Simulation summary

SnSi11 (Cm, monoclinic), at 6 GPa
functional: MACE-MPA-0 (machine-learned potential)
average volume per atom: 21.4 A^3/atom

LiInOTe (Pmm2), -0.75% biaxial strain in the (001) plane
functional: PBE
N(E) within ~0.2 eV of E_F: 0.265 states/eV per atom
⟨v_F⟩: 4.602 10⁵ m/s
strain energy per atom: 0.411 meV/atom
mean in-plane normal stress in the tension-positive convention: -0.343 GPa

β-BaCu2S2, +2% uniaxial strain along [100], other dimensions held
functional: PET-MAD-S 1.6 (machine-learned potential)
frequency of the lowest Γ-point optical mode (negative values denote imaginary frequencies): 65.64 cm⁻¹

RuCo3Ag2 (Pmmm, orthorhombic), on the lattice of RuCo3Ni2
functional: MS2
magnetic moment: 0.90 Bohr magnetons per atom

Ba2BiSbO6 (Fm-3m, cubic)
functional: SevenNet-0 (machine-learned potential)
average volume per atom: 16.3 A^3/atom
observed: volume = 15.79 Å³/atom (diffraction)

α-MoO3
functional: PBEsol
calculated smallest valence-to-conduction band gap at the same k-point: 2.568 eV
observed: MoO3 (orthorhombic alpha-MoO3, Pnma): smallest direct gap = 3.2 eV (nanostructure, diffuse reflectance spectroscopy)

Ta3WSi8 (C2, monoclinic)
functional: PBEsol
average volume per atom: 14.4 A^3/atom

FePdNi2 (Pmm2), +0.75% shear strain between [010] and [100]
functional: EAM (force field)
strain energy per atom: 0.181 meV/atom
stress in shear: 0.632 GPa

BaSrTi2S6 (P-6m2, hexagonal)
functional: PBE
enthalpy of formation: -1.62 eV atom⁻¹

Ta3NbC4 (Pmm2, orthorhombic), +1.5% uniaxial strain along [001]
functional: WC
calculated energy band gap: 0.00 eV

Pb2HfTiO6 (P4mm, tetragonal), -1% uniaxial strain along [001]
functional: MACE-MPA-0+D3(BJ) (machine-learned potential)
average volume per atom: 13.5 A^3/atom

L12 Pt3Zn (Pm-3m, cubic), on the lattice of Pt3Ag
functional: PBEsol
avg. NN distance r_NN: 2.784 Å
average Zn-site bond length (12 nearest neighbors): 2.784 Å

ZrHfO4 (P-4m2)
functional: PBE
calculated smallest valence-to-conduction band gap at the same k-point: 4.338 eV

VW (R-3m, rhombohedral)
functional: PW91
N(E) within ~0.2 eV of E_F: 1.115 states/eV per atom
⟨v_F⟩: 4.505 10⁵ m/s

CuAlC2O6 (R-3, rhombohedral)
functional: BLYP
calculated energy band gap: 1.57 eV

Ge3C2 (Imm2, orthorhombic), at 16 GPa
functional: r2SCAN+rVV10
N(E) within ~0.2 eV of E_F: 0.117 states/eV per atom